First-principles data

SnInSrH (P3m1) by HSE06 => computed band gap 0.8 eV
MgCaSeS (Amm2) by r²SCAN (remark: doubtful) => mean electron mass 0.57 electron masses
rutile (titanium(IV) oxide) by r²SCAN (remark: without LO-TO splitting) => top optical phonon 812 cm⁻¹ [measured: highest zone-centre phonon 24.78 THz (rutile, B2g mode, Raman scattering)]
Ni₂LaPN (Cmcm) by optPBE-vdW => density of states within about 0.2 eV of the Fermi level 0.695 states/eV per atom
KAgF2 (P63/mmc), -3% biaxial strain in the (11-20) plane by r2SCAN+D3(BJ) => volume 16 Å³ per atom
GeGaSbSe (P3m1) by r2SCAN+D3(BJ) => lowest optical phonon at the zone centre (negative if imaginary) 52.38 cm⁻¹
CsBaCl3 (P4/mbm) by PBEsol => volume 39 Å³ per atom
Tl₂KCsO₂ (Cm) by MACE-MPA-0 (machine-learned potential) => volume 27 Å³ per atom
Ga₂Ag₃Ca (Cmmm), biaxial ε∥ = -1%, (001) plane by r²SCAN => density of states within about 0.2 eV of the Fermi level 0.317 states/eV per atom, energy relative to the unstrained cell 1.686 meV/atom, mean in-plane stress, positive in tension -1.435 GPa
AlRuGa (Pmmm) by r²SCAN => lowest optical phonon at the zone centre (negative if imaginary) 152.8 cm⁻¹, electron-phonon coupling constant λ 0.355, electrons' mean free path at 300 K 13.05 nm
lithium hexafluorohafnate (P3̄1m) by LAK => energy of formation -3.9 eV per atom
AlNb₂C (R3̄m) by r²SCAN => density of states within about 0.2 eV of the Fermi level 0.562 states/eV per atom, mean Fermi velocity 4.210 10⁵ m/s
Mn2CoGa (F-43m), +3.6% biaxial strain in the (001) plane by LDA (remark: doubtful) => net moment 0.5 μB per atom [measured: unstrained Mn2CoGa (F-43m): saturation moment per atom 0.505 μB (polycrystal, SQUID magnetometry at 5 K in 5 T)]
WTi2C3 (Amm2) by PBEsol => density of states within about 0.2 eV of the Fermi level 0.752 states/eV per atom, Drude plasma energy (mean over directions) 3.111 eV, resistivity times mean free path, ρλ (mean over directions) 13.23 10⁻¹⁶ Ω m²
ordered Si₀.₇₅Ge₀.₂₅O₂ (P2) by HSE06+BSE => refractive index at 589 nm with excitons 1.843
Ru₄ZrSi₃ (P4/mmm), lattice parameters set to ZrRu₄Al₃ values by PBEsol => density of states within about 0.2 eV of the Fermi level 0.219 states/eV per atom